According to HSE12s, a neutral S vacancy (VS) (next to 3 Mo and 1 Y) in Chevrel-phase YMo6S8 (30-atom cell) has a DOS within ~0.4 eV of EF of 0.218 states/eV per atom. At the DFT-PBEsol level, Ca substituting for Y (CaY) in cubic YMnNi4 (space group F-43m, no. 216) (1 in 4) shows a DOS within ~0.4 eV of EF of 0.854 states/eV per atom, a spin polarization near the Fermi level of -34.33 %, a net μ_spin per cell of 22.32 Bohr magnetons and a maximum site-projected spin moment of 3.950 Bohr magnetons. According to hybrid DFT (HSE06), orthorhombic HgHfTiAg (space group Cmm2, no. 35) has a DOS within ~0.4 eV of EF of 0.332 states/eV per atom. According to hybrid DFT (HSE06), orthorhombic Mg2ScPd (space group Cmcm, no. 63) has a DOS within ~0.4 eV of EF of 0.500 states/eV per atom. At the DFT-PBEsol level, orthorhombic ZrSnTe4 (space group Imma, no. 74) shows a DOS within ~0.4 eV of EF of 0.506 states/eV per atom. According to DFT-PBEsol, Si substituting for Ni (SiNi) in orthorhombic nickel trialuminide (space group Pnma, no. 62) (1 in 8) has a DOS within ~0.4 eV of EF of 0.278 states/eV per atom. At the HLE17 level, Se substituting for Te (SeTe) (3-fold site) in trigonal Rh5Te8 (space group P-3m1, no. 164) (1 in 16) shows a DOS within ~0.4 eV of EF of 0.578 states/eV per atom. According to WC, a neutral Al-on-Ni antisite (site 1 of 2) in Ni2AgCuAl6 (space group P3m1) (40-atom cell) has a DOS within ~0.4 eV of EF of 0.253 states/eV per atom. At the r2SCAN+SOC level, SnPd7Te8 (space group P2/m) (middle pair) shows a DOS within ~0.4 eV of EF of 0.530 states/eV per atom. According to r2SCAN+SOC, La3Sc2Ge3 (space group P63/mcm) has a DOS within ~0.4 eV of EF of 0.987 states/eV per atom. At the r2SCAN+SOC level, a neutral Au vacancy (VAu) (site 2 of 2) in hexagonal PdAu6Sn (space group P-6m2, no. 187) (24-atom cell) shows a DOS within ~0.4 eV of EF of 0.340 states/eV per atom. As measured, Fe3Ge (Pm-3m) has an ordered moment of 2.2 μB (for Fe, by magnetisation measurements). According to MS1, D03 Fe3Ge has a DOS within ~0.4 eV of EF of 0.855 states/eV per atom, a spin polarization near the Fermi level of -25.13 % and a maximum site-projected spin moment of 2.454 Bohr magnetons.